Computed values

1. La$_2$Ni$_2$AsP (P$\bar{6}$m2), (11$\bar{2}$0) slab, 4.1 Å slab: PBEsol surface energy 1.4 J/m²
2. NbRuCoAg (Pmmm), Au substituting for Co, 1 in 8: TM density of states within about 0.4 eV of the Fermi level 0.597 states/eV per atom, spin polarisation near the Fermi level -33.44 %, net spin moment of the cell 5.496 μB, largest spin moment on one atom 1.329 μB
3. LaPd$_2$Sn$_2$ (C2/m), (010) slab, 13.6 Å slab: HSE06 calculated band gap 0.0 eV
4. Y8Co3CuS4 (Cm): MACE-MPA-0 (machine-learned potential) transverse speed of sound in a polycrystal 2.895 km/s, elastic Debye temperature 345.7 K
5. BaMg$_3$ (Fm$\bar{3}$m), (110) slab, 16.5 Å slab: r2SCAN+SOC (remark: doubtful: it includes the strain energy of another functional's geometry) surface energy 0.5 J/m²
6. CoNiCu (P4mm): EAM (force field) lowest optical phonon at the zone centre (negative if imaginary) 99.47 cm⁻¹
7. Y$_2$CoNiB$_2$N$_2$ (P$\bar{4}$m2), Cd$_{\mathrm{Co}}$, sublattice concentration 1/4: LDA (remark: doubtful: it includes the strain energy of another functional's geometry) substitution energy 2.8 eV
8. copper selenophosphate (Cu$_3$PSe$_4$) (Pmn2$_1$), Re$_{\mathrm{Cu}}$ (site 1 of 2), sublattice concentration 1/12: B3PW91 (remark: doubtful) calculated widest gap near the Fermi level 0.686 eV, calculated gap between filled and empty levels 0.686 eV [expt.: Cu3PSe4 (Pmn21): optical gap 1.4 eV (at room temperature, by diffuse reflectance, on a powder)]
9. HfNbN2 (Pbcm): HISS density of states within about 0.4 eV of the Fermi level 0.220 states/eV per atom
10. KBC$_4$N$_4$ (I4$_1$/a), Vac$_{\mathrm{C}}$[0], 40-atom simulation cell, with respect to the elemental phases: LDA (remark: doubtful: it includes the strain energy of another functional's geometry) formation energy 2.6 eV
11. VHfNbC$_3$ (P3m1), (11$\bar{2}$0) slab, 9.4 Å slab: r2SCAN surface energy 3.3 J/m²
12. CoPdCuSn (P3m1), (11-20) surface, 5.8 Å film: PBEsol+DMFT largest lasting moment of a d shell in the paramagnet 1.525 μB, largest instantaneous moment of a d shell 1.809 μB, mass enhancement of the quasiparticles 4.616